Simulation summary

Task: estimate the PBEsol+SOC result for wolframite-type GaTaO4 (space group P2/c).
Answer: computed widest gap near the Fermi level 3.456 eV and computed gap between filled and empty levels 3.456 eV
Experimentally, it has a band gap of 4.61 eV (powder, diffuse reflectance).

Q: What does DFT (PBEsol) give for a neutral Pd-on-Sc antisite in Sc3Pd2Al3Si (space group P31m) (54-atom cell, from the pure elements)?
A: The formation energy is 0.69 eV.